- LaH3O3 (P6_3/m): WC (remark: doubtful: it includes the strain energy of another functional's geometry) heat of formation -2.05 eV per atom; vs measured: formation enthalpy -1410 kJ/mol (298.15 K)
- ScInO3 (R3c): r²SCAN heat of formation -2.81 eV per atom
- NaLiCO3 (C2/m): r²SCAN heat of formation -1.86 eV per atom
- Si2C (Imm2): PET-MAD-S 1.6 (machine-learned potential) heat of formation 0.06 eV per atom
- Y3Ti5CdSi6 (P31m): GGA-PBEsol heat of formation -0.40 eV per atom
- ordered Hg0.25Zn0.75S0.5Te0.5 (Cm): WC heat of formation -0.38 eV per atom
- ordered Sn0.5Ge0.5Sb2Te4 (C2/m): PET-OMAD-S (machine-learned potential) (remark: doubtful: it includes the strain energy of another functional's geometry) heat of formation -0.14 eV per atom
- VHfS4 (P2/m), two-dimensional (2D) nanosheet, layer number N = 1: MACE-MPA-0 (machine-learned potential) (remark: doubtful: it includes the strain energy of another functional's geometry) heat of formation -1.16 eV per atom
- MgGeN2 (P3m1): PET-MAD-S 1.6 (machine-learned potential) heat of formation -0.55 eV per atom
- ordered Ga0.6Al0.4P0.6As0.4 (Cm): GGA-PBEsol heat of formation -0.42 eV per atom
- spinel ZnGa2O4 (Fd-3m): GGA-PBEsol (remark: doubtful: it includes the strain energy of another functional's geometry) heat of formation -1.88 eV per atom
- MnAs (Pnma): GGA-PBEsol heat of formation -0.33 eV per atom; vs measured: MnAs (P63/mmc): formation enthalpy -59.9 kJ/mol (powder)
- Ba4SnPbO8 (P2/m): r²SCAN (remark: doubtful: it includes the strain energy of another functional's geometry) heat of formation -2.36 eV per atom
- GeSi3C3Sn (P3m1): PET-OMAD-S (machine-learned potential) heat of formation 0.28 eV per atom
- Fe2SSe (P4mm): MACE-MPA-0 (machine-learned potential) (remark: doubtful: it includes the strain energy of another functional's geometry) heat of formation -0.40 eV per atom
- W2MoS3Se3 (Cm): LDA (remark: doubtful: it includes the strain energy of another functional's geometry) heat of formation -0.84 eV per atom
- ordered InSe0.5S0.5 (P-3m1), two-dimensional (2D) nanosheet, layer number N = 1: LDA heat of formation -0.51 eV per atom
- monoclinic GaTe (C2/m), two-dimensional (2D) nanosheet, layer number N = 1: PET-MAD-S 1.6 (machine-learned potential) (remark: doubtful: it includes the strain energy of another functional's geometry) heat of formation -0.44 eV per atom
- ordered Sn0.5Si0.5O2 (C222_1): r²SCAN heat of formation -2.21 eV per atom
- IrCoAl2 (P4/mmm): GGA-PBE (remark: doubtful: it includes the strain energy of another functional's geometry) heat of formation -0.74 eV per atom
- ordered InAs0.25P0.75 (P-43m): LDA heat of formation -0.21 eV per atom
- CsCl-type CoAl: MACE-MPA-0 (machine-learned potential) heat of formation -0.61 eV per atom; vs measured: formation enthalpy -26.4 kcal/mol, or -0.572 eV/atom (298 K)
- In3AlGa2Zn3O12 (Cm): GGA-PBEsol (remark: doubtful: it includes the strain energy of another functional's geometry) heat of formation -1.82 eV per atom
- CdSeO3 (Pnma): SevenNet-0 (machine-learned potential) heat of formation -1.03 eV per atom; vs measured: CdSeO3 (phase not stated): formation enthalpy -137.5 kcal/mol (298 K)
- PdSe2 (Pa-3): r²SCAN (remark: doubtful: it includes the strain energy of another functional's geometry) heat of formation -0.27 eV per atom
- ordered Cu2MnSi0.5Ge0.5S4 (Pm): LDA (remark: doubtful: it includes the strain energy of another functional's geometry) heat of formation -0.51 eV per atom
- CsRbAgInCl6 (F-43m): r²SCAN (remark: doubtful: it includes the strain energy of another functional's geometry) heat of formation -1.66 eV per atom
- TiMoN2 (P-3m1): LDA (remark: doubtful: it includes the strain energy of another functional's geometry) heat of formation -1.42 eV per atom
- ordered Si1.5Ge0.5C (Pm): PW91 (remark: doubtful: it includes the strain energy of another functional's geometry) heat of formation 0.34 eV per atom
- CoPtNi2Si4 (P21/m): r²SCAN (remark: doubtful: it includes the strain energy of another functional's geometry) heat of formation -0.52 eV per atom
- PtNi2CuAl6 (P3m1): PET-OMat-S (machine-learned potential) heat of formation -0.61 eV per atom
- In7Bi (P-6m2): LAK (remark: doubtful: it includes the strain energy of another functional's geometry) heat of formation 0.12 eV per atom